r2SCANh run on normal spinel MgAl2O4 finished: rigidity modulus μ of the isotropic aggregate = 109 GPa, polycrystalline Young's modulus E = 279 GPa, aggregate Poisson's ratio = 0.274, elastic stiffness c11 = 290 GPa, elastic stiffness c12 = 164 GPa, elastic stiffness c13 = 164 GPa; vs observed: shear modulus = 110 GPa (spinel, 298 K), Young's modulus = 272 GPa (294 K, impulse excitation of vibration), Poisson's ratio = 0.266 (spinel), C11 = 292.2 GPa (spinel, single crystal), C12 = 153 GPa (cubic, single crystal)
G0W0@r2SCAN run on CaTaO2N in Pmc21, no. 26, on the r2SCAN structure finished: calculated VBM–CBM gap = 3.0 eV; vs observed: CaTaO2N (orthorhombic perovskite, Pnma): band gap = 2.4 eV (powder, diffuse reflectance)
PET-MAD (a learned potential that was trained on r2SCAN), at its own relaxed structure and not DFT's run on CdSiO3 in P21/c finished: formation energy from the elements = -2.4 eV/atom; vs observed: formation enthalpy = -1189 kJ/mol (monoclinic, 298 K)
revPBE+D3 run on crednerite CuMnO2 finished: unit-cell parameter a = 5.540 angstrom, b lattice parameter = 2.863 angstrom, c = 5.922 angstrom, unit cell parameter beta = 102.95 deg; vs observed: a = 5.592, b = 2.883, c = 5.892 Å (on the paper's own axes)
r2SCAN+D4 run on cubic Cs2KMnF6 finished: formation energy from the elements = -3.1 eV/atom
PBE+U run on delafossite CuFeO2 (remark: the highest of several in any direction) finished: wavenumber of the LO mode at the zone centre = 633 1/cm
HSE06+D3 run on wurtzite CdSe (remark: the highest polar mode's) finished: frequency of the q = 0 transverse optical mode = 177 1/cm; vs observed: zone-centre TO phonon = 173.8 cm⁻¹ (single crystal, A1 or E1 not distinguished, Raman scattering)
LAK run on fluorite-type SrCl2 in Fm-3m, no. 225 finished: formation energy from the elements = -2.9 eV/atom; vs observed: formation enthalpy = -828.9 kJ/mol, or -2.864 eV/atom (cubic, 298 K)
PBEsol, harmonic, on the crystal relaxed again in that run on chalcopyrite ZnGeP2 (remark: without LO-TO splitting) finished: maximum zone-center phonon frequency (no LO-TO splitting) = 387 1/cm; vs observed: highest zone-centre phonon = 399 cm⁻¹ (optical phonon spectroscopy)
r2SCAN run on tetragonal WSi2 in I4/mmm, no. 139 finished: unit-cell parameter a = 3.211 angstrom, c = 7.800 angstrom; vs observed: a = 3.22, c = 7.87 Å (body-centered tetragonal, X-ray diffraction)
BLYP run on tetragonal Na3SbS4 finished: highest phonon frequency as q → 0 including the nonanalytic term = 361 1/cm
PBE+D3 run on tetragonal MgH2 finished: mean atomic volume = 10 Å³ per atom; vs observed: volume = 10.27 Å³/atom (diffraction)
LDA run on CoSn-type RhPb finished: formation energy from the elements = -0.1 eV/atom; vs observed: formation enthalpy = -33 kJ/mol (high-temperature direct synthesis calorimetry)
PBEsol run on KTP-type RbTiO(PO4) finished: mean atomic volume = 14 Å³ per atom; vs observed: volume = 13.91 Å³/atom (293 K, diffraction)
MS2 run on ZnSeO3 in Pbca, no. 61 finished: unit-cell parameter a = 6.253 angstrom, b lattice parameter = 11.878 angstrom, c = 7.287 angstrom; vs observed: a = 6.225, b = 11.976, c = 7.188 Å (diffraction, on the paper's own axes)
r2SCAN run on UAl3 in Pm-3m finished: cohesive energy per atom = 4.34 eV/atom
G0W0@r2SCAN, plus r2SCAN's shift by spin-orbit coupling run on Li2In2GeSe6 in Cc, no. 9, on the r2SCAN+rVV10 structure finished: calculated VBM–CBM gap = 2.7 eV; vs observed: band gap = 2.3 eV
LAK run on Cu2ZnSnSe4 in I-42m, no. 121 finished: mean atomic volume = 24 Å³ per atom; vs observed: volume = 22.93 Å³/atom (diffraction)
r2SCAN+DMFT at 600 K with a fixed double counting, paramagnetic run on Cs2PdSe8 in I41/acd, no. 142, on the r2SCAN+rVV10 structure finished: calculated VBM–CBM gap = 2.1 eV
rVV10 run on ceria (CeO2) in Fm-3m finished: mean atomic volume = 14 Å³ per atom; vs observed: volume = 13.20 Å³/atom (diffraction)
HSE06+D3 run on CaNb2O6 in Pbcn, no. 60 finished: unit-cell parameter a = 14.882 angstrom, b lattice parameter = 5.693 angstrom, c = 5.172 angstrom; vs observed: a = 14.926, b = 5.752, c = 5.204 Å (diffraction, on the paper's own axes)
vdW-DF2 run on 3C-SiC in F-43m, no. 216 finished: mean atomic volume = 11 Å³ per atom; vs observed: volume = 10.35 Å³/atom (diffraction)
revPBE run on PdGa in P213 finished: mean atomic volume = 16 Å³ per atom; vs observed: volume = 14.68 Å³/atom (295 K, diffraction)
r2SCAN run on orthorhombic Ba2SiO4 finished: calculated smallest direct band-gap energy Eg,dir = 5.29 eV